When rock-salt AgF (Fm-3m) is calculated with HSEsol, the volume is 15 Å³/atom. In the lab, it shows a volume of 14.89 Å³/atom (diffraction).
When Co3HoB2 (P6/mmm) is calculated with r²SCAN, the volume is 11 Å³/atom. In the lab, it shows a volume of 10.99 Å³/atom (diffraction).
When LuS2 (P4/nmm) is calculated with r2SCAN+rVV10, the volume is 19 Å³/atom.
We ran r²SCAN on Ag2Ni3Mn3FePd(AsO4)2(PO4)4 (C2) and found that its volume is 12 Å³/atom.
We ran r2SCAN+rVV10 on Sn2NaCsSb2 (R-3m) and found that its volume is 36 Å³/atom.
When BaNaAsSe3 (P-3) is calculated with r2SCAN+D3, the volume is 29 Å³/atom.
When VLi2O3 (C2/c) is calculated with r2SCAN+U, the volume is 10 Å³/atom.
When TaOCl3 (P42/mnm) is calculated with r2SCAN+rVV10, the volume is 23 Å³/atom.
We ran r2SCAN+U on WCrO5 (P4/n) and found that its volume is 13 Å³/atom.
We ran r²SCAN on Mo2Be3N4 (P-6m2) and found that its volume is 8 Å³/atom.
We ran r2SCAN+U on TiAl6Ni6SrO18 (R-3) and found that its volume is 10 Å³/atom.
We ran r2SCAN+U on CuO (copper monoxide) (P4/mbm) and found that its volume is 10 Å³/atom. Experiment gives CuO (C2/c) a volume of 10.13 Å³/atom (diffraction).
When Os3CoTa3TiSb4 (R3m) is calculated with r²SCAN, the volume is 19 Å³/atom.
We ran HSE06 on K3BSe3 (P63/m) and found that its volume is 34 Å³/atom.
We ran r²SCAN on Ta3C2H (R3m) and found that its volume is 11 Å³/atom.
When GaGe6Sb (I-42m) is calculated with r²SCAN, the volume is 24 Å³/atom.
We ran r2SCAN+rVV10 on HfAl2Te4 (P63/mmc) and found that its volume is 30 Å³/atom.
When Pb2TiVO6 (P4mm) is calculated with r2SCAN+U, the volume is 13 Å³/atom.
When LiBe11NbO13 (P3m1) is calculated with r²SCAN, the volume is 7 Å³/atom.
When SnSe (stannous selenide) (R3m) is calculated with r2SCAN+rVV10, the volume is 27 Å³/atom. Measurements on SnSe (Fm-3m) find a volume of 27.27 Å³/atom (diffraction).
We ran r2SCAN+rVV10 on CdI (P-3m1) and found that its volume is 37 Å³/atom.
When LaCuAs (P63/mmc) is calculated with r2SCAN+rVV10, the volume is 21 Å³/atom.
We ran r²SCAN on Sc12Ni3N12H2 (Immm) and found that its volume is 11 Å³/atom.
We ran r2SCAN+rVV10 on Na2Ca2N (R-3m) and found that its volume is 29 Å³/atom.
When Bi2SF4 (R-3m) is calculated with HSE06+D3, the volume is 15 Å³/atom.
When BeGa2SnN4 (I-42m) is calculated with r2SCAN+rVV10, the volume is 11 Å³/atom.
We ran r2SCAN+rVV10 on BiSbSe4 (Cm) and found that its volume is 28 Å³/atom.
When Na9RhSi6O18 (R3c) is calculated with r2SCAN+rVV10, the volume is 11 Å³/atom.
When Cd3As2 (tricadmium diarsenide) (P-4m2) (spin polarisation off) is calculated with r²SCAN, the volume is 26 Å³/atom. In experiments on Cd3As2 (I41/acd), the volume is 25.36 Å³/atom (100 K, diffraction).
We ran rev-vdW-DF2 on InS2 (R3m) and found that its volume is 22 Å³/atom.
We ran r²SCAN on K4Rb2O (P-6m2) and found that its volume is 68 Å³/atom.
When KPo4Te3 (P4/mmm) is calculated with r2SCAN+rVV10, the volume is 36 Å³/atom.